Task: estimate the r²SCAN result for CaSnTeO<sub>6</sub> in #149 (remark: without LO-TO splitting).
Answer: highest zone-center phonon 686 cm⁻¹

Task: estimate the r²SCAN+U result for Tm2Mn2O7 in Fd-3m (remark: without LO-TO splitting).
Answer: highest zone-center phonon 728 cm⁻¹
In the lab, it shows a highest zone-centre phonon of 597 cm⁻¹ (powder, Raman).

Q: What does r²SCAN give for GaRhF6 in R-3 (remark: without LO-TO splitting)?
A: The highest zone-center phonon is 637 cm⁻¹.

Task: estimate the r²SCAN result for Ba2Y3Si2O8F5 in Pba2 (remark: without LO-TO splitting).
Answer: highest zone-center phonon 1000 cm⁻¹

Q: What does r²SCAN give for Sc<sub>3</sub>RhS<sub>6</sub> in #148 (remark: without LO-TO splitting)?
A: The highest zone-center phonon is 366 cm⁻¹.

Task: estimate the r²SCAN+U result for GaVF3 in Pm-3m (remark: has imaginary modes; without LO-TO splitting).
Answer: highest zone-center phonon 482 cm⁻¹

Task: estimate the r²SCAN+rVV10 result for SiSeS in #14 (remark: without LO-TO splitting).
Answer: highest zone-center phonon 589 cm⁻¹

Task: estimate the r²SCAN+U result for Ni<sub>3</sub>TeO<sub>8</sub> in #3 (remark: without LO-TO splitting).
Answer: highest zone-center phonon 717 cm⁻¹

Q: What does r²SCAN give for Sc2W3O12 in Pbcn (remark: without LO-TO splitting)?
A: The highest zone-center phonon is 1031 cm⁻¹.

Task: estimate the r²SCAN+rVV10 result for Ba<sub>2</sub>Ag<sub>2</sub>Se<sub>3</sub> in #12 (remark: without LO-TO splitting).
Answer: highest zone-center phonon 172 cm⁻¹

Q: What does r²SCAN give for InF<sub>2</sub> in #12 (remark: without LO-TO splitting)?
A: The highest zone-center phonon is 407 cm⁻¹.

Task: estimate the r²SCAN+U result for Mg<sub>3</sub>ZnV<sub>8</sub>O<sub>16</sub> in #5 (remark: without LO-TO splitting).
Answer: highest zone-center phonon 676 cm⁻¹

Q: What does r²SCAN+rVV10 give for SrGa2Se4 in Cccm (remark: without LO-TO splitting)?
A: The highest zone-center phonon is 294 cm⁻¹.

Task: estimate the r²SCAN+U result for PbFe<sub>3</sub>(PO<sub>4</sub>)(SO<sub>4</sub>)(OH)<sub>6</sub> in #160 (remark: without LO-TO splitting).
Answer: highest zone-center phonon 3543 cm⁻¹

Task: estimate the r²SCAN result for La2HfN2Se2 in I4/mmm (remark: without LO-TO splitting).
Answer: highest zone-center phonon 547 cm⁻¹

Task: estimate the r²SCAN result for AgSiBO4 in I-4 (remark: without LO-TO splitting).
Answer: highest zone-center phonon 1057 cm⁻¹

Task: estimate the r²SCAN+U result for SrMoF<sub>6</sub> in #2 (remark: without LO-TO splitting).
Answer: highest zone-center phonon 619 cm⁻¹

Q: What does r²SCAN+U+rVV10 give for C<sub>4</sub>H<sub>8</sub>MnN<sub>2</sub>O<sub>6</sub> in #15 (remark: without LO-TO splitting)?
A: The highest zone-center phonon is 3341 cm⁻¹.

Q: What does r²SCAN+rVV10 give for Mo<sub>3</sub>Te<sub>2</sub>Se<sub>4</sub> in #187 (remark: without LO-TO splitting)?
A: The highest zone-center phonon is 347 cm⁻¹.

Q: What does r²SCAN give for Na2HgO2 in I4/mmm (remark: without LO-TO splitting)?
A: The highest zone-center phonon is 632 cm⁻¹.

Task: estimate the r²SCAN+rVV10 result for CuScTe<sub>2</sub> in #12 (remark: without LO-TO splitting).
Answer: highest zone-center phonon 237 cm⁻¹

Task: estimate the r²SCAN result for PbTaF<sub>7</sub> in #11 (remark: without LO-TO splitting).
Answer: highest zone-center phonon 656 cm⁻¹

Task: estimate the r²SCAN result for Bi<sub>2</sub>O<sub>3</sub> in #14 (remark: without LO-TO splitting).
Answer: highest zone-center phonon 603 cm⁻¹

Task: estimate the r²SCAN+rVV10 result for CuC2NH2Br in P-1 (remark: without LO-TO splitting).
Answer: highest zone-center phonon 3179 cm⁻¹